First-principles data

* In$_2$GaP$_2$As in Imm2, #44: DFT-PBEsol computed smallest direct gap 0.334 eV
* In$_2$GaAs$_3$ in Imm2, #44, +2% biaxial strain in the (001) plane: PBE0 (remark: doubtful: the step to a band edge, which was taken from another method's bands, may not hold here) computed smallest direct gap 0.629 eV
* NaSr$_2$LaTi$_4$O$_{12}$ in P$\bar{4}$2m, #111, +1.6% biaxial strain in the (001) plane, other dimensions held: HSE03 computed smallest direct gap 2.974 eV
* beta-TaNO in P2$_1$/c, #14, -0.75% uniaxial strain along [100]: HSE06@PBE computed smallest direct gap 3.467 eV [experiment: unstrained TaNO (P21/c): smallest direct gap = 2.67 eV (powder, optical)]
* CdSn$_2$GeO$_4$ in Cm, #8, at 4.5 GPa: HSE06@PBE computed smallest direct gap 1.442 eV
* lithium hexafluoroarsenate(V) in R$\bar{3}$, #148, on the lattice of LiPF6: optB88-vdW computed smallest direct gap 4.706 eV
* scandium orthoaluminate in R3c, #161, at 7.5 GPa: DFT-PBE computed smallest direct gap 4.846 eV
* sodium lanthanum titanate in I$\bar{4}$2m, #121, -1.2% biaxial strain in the (001) plane: DFT-HSE06 computed smallest direct gap 3.609 eV
* NaLiBa2Bi2 in P-62m: PW91 computed smallest direct gap 0.432 eV
* HfSnO$_4$ in Pmma, #51, -4.5% biaxial strain in the (100) plane, other dimensions held: PBEsol0 computed smallest direct gap 5.986 eV
* Al$_3$PAs$_2$ in Imm2, #44, at 6 GPa: B3LYP computed smallest direct gap 2.980 eV
* InScO$_3$ in R3, #146, on the lattice of InAlO3: DFT-PBEsol computed smallest direct gap 3.576 eV
* t-zirconium oxide: DFT (LDA) computed smallest direct gap 4.063 eV [experiment: ZrO2 (tetragonal, P42/nmc): smallest direct gap = 5.87 eV (film, nanostructure, 5 nm layers in Al2O3 nanolaminate, Al2O3 absorption subtracted, optical transmission and reflection)]
* Y$_2$TaPO$_8$ in Cm, #8: DFT (LDA) computed smallest direct gap 3.120 eV
* GeSi9 in I-4m2, +1.6% uniaxial strain along [100]: PBE0 computed smallest direct gap 1.575 eV
* WTe2, sheet: revPBE computed smallest direct gap 1.024 eV
* lithium metaantimonate in R$\bar{3}$, #148, -4.5% biaxial strain in the (11-20) plane: SCAN computed smallest direct gap 3.847 eV
* rutile titania: r²SCAN+rVV10 computed smallest direct gap 2.142 eV [experiment: smallest direct gap = 3.2 eV (rutile)]
* anhydrous zinc sulfate in Pnma, #62, +0.8% uniaxial strain along [010]: HSE06@PBE computed smallest direct gap 6.241 eV
* ScCuTe$_2$ in P3m1, #156: GW (G0W0 from PBEsol) computed smallest direct gap 1.542 eV
* ThCN in C2/m, #12, -2% biaxial strain in the (100) plane: r²SCAN+SOC computed smallest direct gap 1.836 eV
* WSeTe in R3m, #160: DFT-r2SCAN computed smallest direct gap 1.565 eV
* ordered In$_{0.5}$Ga$_{0.5}$S in R3m, #160: PBE+D3 computed smallest direct gap 0.888 eV
* silicon dioxide in C2, #5, +1.5% biaxial strain in the (001) plane, other dimensions held: HSE06@PBE computed smallest direct gap 7.332 eV [experiment: unstrained SiO2 (P42/mnm): optical gap = 8.75 eV (single crystal, 290 K, optical absorption threshold)]